DFT results

compound	symmetry	system	functional	remark	result	experiment
SnF2	P42/mnm	-	PBEsol	doubtful	average volume per atom 19 Å³ per atom	SnF2 (P212121): volume = 18.11 Å³/atom (diffraction)
orthorhombic ordered Hf0.5Zr0.5WMo	Imm2	-	PBEsol	-	density of states within about 0.2 eV of the Fermi energy 0.488 states/eV per atom	-
Fe5Ni3	Cmmm	-2.4% biaxial strain in the (100) plane	optB88-vdW	-	calculated energy gap 0.0 eV	-
monoclinic AlTaO4 (aluminum orthotantalate)	P2/c	-	SevenNet-0 (machine-learned potential)	-	average volume per atom 10 Å³ per atom	AlTaO4 (C2/m): volume = 11.73 Å³/atom (diffraction)
ScGaAl2O6	R3	-	MACE-MPA-0 (machine-learned potential)	-	average volume per atom 10 Å³ per atom	-
tetragonal ordered SnGe2Ta0.5Nb1.5Sb	I4mm	on the lattice of Bi2TaNb3Ge4Sb2	PBEsol	-	average nearest-neighbor distance 2.766 Å; average Sn-site bond length (17 nearest neighbors) 3.369 Å	-
triclinic FeCoC2O6	P-1	-	PBE+U	-	average volume per atom 10 Å³ per atom	-
α-trisilicon tetranitride	-	-	PBE0	-	calculated energy gap 6.8 eV	optical gap = 5.6 eV (powder, diffuse reflectance edge)
tetragonal Sr2NbTiO6	P4/mmm	+1.6% uniaxial strain along [001]	PBE	-	density of states within about 0.2 eV of the Fermi energy 0.205 states/eV per atom; E_strained − E_unstrained 2.620 meV atom⁻¹; uniaxial stress (tension positive) 4.207 GPa	-
trigonal Zn6SeS2Te3	P31m	-0.8% biaxial strain in the (0001) plane	PBEsol	-	lowest optical phonon frequency at Γ (imaginary shown as negative) 46.74 cm⁻¹	-
palladosilicide (dipalladium silicide)	-	at 7.5 GPa	PET-OMat-S (machine-learned potential)	-	average volume per atom 14 Å³ per atom	Pd2Si (P-62m) at ambient pressure: volume = 13.94 Å³/atom (diffraction)
cubic MnZn	Pm-3m	-1% biaxial strain in the (110) plane	PBEsol	-	ρ_calc 7.973 g/cm^3; average nearest-neighbor distance 2.521 Å; shortest Zn–X distance (X in the first shell) 2.521 Å; longest Zn–neighbour distance in the first coordination sphere 2.548 Å; εzz (z normal to the (110) plane) 0.565 %	-
cubic Laves phase HfNi2	-	-	PET-OMat-S (machine-learned potential)	without LO-TO splitting	highest phonon wavenumber at q = 0 (without LO–TO splitting) 346 cm⁻¹	-
MgZnSi2O6	C2/c	-	r²SCAN	doubtful	orientationally averaged effective hole mass (harmonic average) 4.766 m₀	-
monoclinic VZrTi2N4	C2/m	-	r2SCAN+D3(BJ)	-	net spin moment 0.2 Bohr magnetons per atom	-
As2Te3 (diarsenic tritelluride)	-	2D form, -0.75% uniaxial strain along a shortest lattice vector	PET-MAD-S 1.6+D3(BJ) (machine-learned potential)	-	E_strained − E_unstrained 0.237 meV atom⁻¹; 2D uniaxial stress σ (positive in tension) -0.254 N/m	-